Crystal & Space group & System & Theory & Remark & Result & measured \\
\hline
MgZnO2 & P3m1 & - & PBE & - & density 4.114 g/cm3; mean NN distance 1.996 Å; cell parameter a 3.300 Å; unit-cell parameter c 5.208 Å; shortest interatomic distance involving Zn 2.009 Å & - \\
VSe2 & - & sheet, +2% biaxial strain in its plane & SevenNet-0 (machine-learned potential) & without LO-TO splitting & highest-frequency Γ mode without LO–TO splitting 273 cm^-1 & - \\
WSeTe & - & two-dimensional crystal & HSE06 & doubtful & electron affinity 3.94 eV & - \\
TaVO5 & #11 & at a pressure of 6 GPa & PBEsol & - & calculated minimum vertical band gap 1.770 eV & - \\
ordered Sn0.5Ge0.5Te & #12 & ordered C2/m structure & RPBE & - & calculated electronic band gap 0.00 eV & - \\
NbMoSe4 & - & two-dimensional crystal & r2SCAN & - & vacuum work function 5.65 eV & - \\
ZrC & P63mc & - & PBE & - & density 5.636 g/cm3; mean NN distance 2.219 Å; cell parameter a 3.841 Å; unit-cell parameter c 9.520 Å; ⟨dNN⟩ (Zr site, 4-fold coordination) 2.231 Å & ZrC (Fm-3m): density 6.44 g/cm³ \\
tetragonal SrZrO3 & I4/mcm & - & PBE & - & electron band mass 0.70 m_0 & - \\
V2Se5 & #139 & - & WC & - & density of states within about 0.2 eV of the Fermi energy 0.741 states/eV per atom & - \\
BaMnSb2 & #139 & at a pressure of 3 GPa & PBEsol & - & maximum local spin moment 3.530 μ_B & BaMnSb2 (I4/mmm): ordered moment 3.95 μB (for Mn, at 4 K, by neutron diffraction, on a single crystal) \\
ZnN2O6 & #205 & -1.5% (110) biaxial strain & PBEsol & doubtful & electron band mass 6.75 m_0 & - \\
Al3P2As & #44 & - & GFN1-xTB (tight binding) & - & frequency of the lowest Γ-point optical mode (negative values denote imaginary frequencies) 88.25 cm^-1 & - \\